Task: estimate the DFT (r2SCAN) result for tetragonal tungsten(VI) oxide in No. 130.
Answer: volume 13.5 Å³ per atom
As measured, it has a volume of 13.74 Å³/atom (diffraction).